Computed values

Q: What does GGA-PBEsol give for HfLi2 [P6/mmm]?
A: The bulk elastic modulus is 40 GPa.

Q: What does r²SCAN give for NbIr [Cmmm]?
A: The volume is 15.9 A^3/atom.
In the lab, NbIr (P4/mmm) shows a volume of 15.68 Å³/atom (diffraction).

Q: What does r²SCAN give for RuIr7 [Fm-3m]?
A: The heat of formation is -0.02 eV per atom.

Task: estimate the HSE result for TiZrTaSe6 [P3m1].
Answer: theoretical VBM–CBM gap 0.00 eV